crystal  symmetry  method  volume [Å³ per atom]  lab value
Ruddlesden-Popper strontium orthotitanate  I4/mmm, No. 139  DFT (PBE)  14.0  volume 13.58 Å³/atom (diffraction)